DFT results

compound, symmetry, system, theory, remark, E_f [eV atom⁻¹], experiment
RhSrBaGe, "R3m, no. 160", -, PET-OMat-S (machine-learned potential), -, -0.50, -
Co2TaSc2, "Cmmm, no. 65", -, DFT-HSE06, -, 0.07, -
CdCsAs3O6, "R3, no. 146", -, DFT-r2SCAN, -, -1.40, -
C16H12O2Se9, P-1, -, rVV10, -, 0.08, -
In2SbSe, "R-3m, no. 166", -, DFT-r2SCAN, doubtful: it includes the strain energy of another functional's geometry, -0.30, -
Al5Pt, "P-3m1, no. 164", -, DFT-HSE06, doubtful: it includes the strain energy of another functional's geometry, -0.32, -
Al2Mn2Si, "P-3m1, no. 164", -, DFT-r2SCAN, -, -0.21, -
SnAlAgTe4, "I-4, no. 82", -, BEEF-vdW, -, -0.27, -
Zn2SnPbTe4, "C2/m, no. 12", -, DFT-r2SCAN, -, -0.28, -
InSeCl, Pmmn, -, DFT-r2SCAN, doubtful: it includes the strain energy of another functional's geometry, -0.96, -
Ti5S4Se6, "C2/m, no. 12", "C2/m chemical order, 23% hetero-pairs", vdW-DF-C09, doubtful: it includes the strain energy of another functional's geometry, -1.41, -
Co2LaB2, "I4/mmm, no. 139", -, PET-OMat-S (machine-learned potential), -, -0.48, -
CaBa4O5, "I4/m, no. 87", -, DFT-PBEsol, -, -2.64, -
LaMn2SiN, Cmcm, -, DFT-r2SCAN, -, -0.92, -
BaSrScFeO6, F-43m, -, TM, -, -2.64, -
Ta4PdCu, P4/mmm, -, DFT-HSE06, doubtful: it includes the strain energy of another functional's geometry, -0.08, -
SrAsF, "Cmcm, no. 63", -, DFT-r2SCAN, -, -2.57, -
Sc4La2As2S, "Cm, no. 8", -, r2SCAN+D3(BJ), -, -1.19, -
Pd9NiIn2, P4/mmm, -, PET-OMat-S (machine-learned potential), -, -0.28, -
HfNb6C2N5, Imm2, -, r2SCAN+D3(BJ), -, -1.16, -
AlGa4N2P3, "R3m, no. 160", -, PET-OMat-S (machine-learned potential), -, -0.34, -
HgCd3Te4, "Pc, no. 7", -, MS1, doubtful: it includes the strain energy of another functional's geometry, -0.40, -
LaRuSn, P4/nmm, -, DFT-PBEsol, -, -0.53, -
LaZn2, "Fd-3m, no. 227", -, DFT-PBEsol, -, -0.32, "LaZn2 (Imma): formation enthalpy -101 kJ/mol (give or take 0.061, at 298 K, by solution calorimetry in tin)"